formula  symmetry  experimental value  functional  result
antifluorite Li2Te  -  a = 6.51 Å (cF12)  PBE0  cell parameter a 6.487 Å
CuAl2O4  Fd-3m  a = 8.079 Å (spinel, quenched from 1173 K, X-ray diffraction)  r²SCAN0  cell parameter a 8.032 Å
tetragonal PbO  P4/nmm  a = 3.947 Å (litharge (red, α, B10 type))  DFT-LDA  cell parameter a 3.944 Å; cell parameter along the c axis 4.891 Å
hexagonal PrNi5  P6/mmm  a = 4.968, c = 3.973 Å (D2d)  AM05  cell parameter a 4.900 Å; cell parameter along the c axis 3.911 Å
monoclinic K3Cr2P3S12  P21/c  -  GGA-PBEsol  cell parameter a 9.725 Å; cell parameter along the b axis 12.302 Å; cell parameter along the c axis 19.268 Å; β 113.76 °
zircon-type DyVO4  -  a = 7.143, c = 6.313 Å (zircon)  rVV10  cell parameter a 7.190 Å; cell parameter along the c axis 6.353 Å
CaC2-type SrC2  -  a = 4.12, c = 6.72 Å (CaC2 type)  GGA-PBEsol  cell parameter a 4.052 Å; cell parameter along the c axis 6.747 Å
tetragonal NH6AsO4  I-42d  a = 7.699 Å (298 K)  r²SCAN+D3  cell parameter a 7.571 Å; cell parameter along the c axis 7.652 Å
Rh  -  a = 3.79 Å (fcc)  revTPSS  cell parameter a 3.783 Å
trigonal Rb3Sb2Br9  P-3m1  a = 7.939, c = 9.718 Å (diffraction)  optB88-vdW  cell parameter a 7.774 Å; cell parameter along the c axis 9.661 Å
rutile MnF2  P42/mnm  a = 4.873, c = 3.31 Å (tetragonal, distorted rutile)  LAK  cell parameter a 4.879 Å; cell parameter along the c axis 3.314 Å
tetragonal LiLuF4  I41/a  a = 5.123, c = 10.52 Å (single crystal)  r²SCANh  cell parameter a 5.100 Å; cell parameter along the c axis 10.501 Å
cubic Ru2TiGe  Fm-3m  a = 6.034 Å (polycrystal, 300 K, powder X-ray diffraction)  vdW-DF3-opt2  cell parameter a 6.043 Å
tetragonal Zn3As2  P42/nmc  a = 8.32, c = 11.76 Å (Zn3P2 type)  B3LYP  cell parameter a 8.552 Å; cell parameter along the c axis 12.114 Å
trigonal Mg3Sb2  P-3m1  a = 4.573, c = 7.229 Å (trigonal A-type La2O3 structure, 298 K)  GGA-PBEsol  cell parameter a 4.552 Å; cell parameter along the c axis 7.177 Å
AlB2-type UB2  -  a = 3.129, c = 3.989 Å (hexagonal, B-rich)  B3LYP  cell parameter a 3.133 Å; cell parameter along the c axis 4.092 Å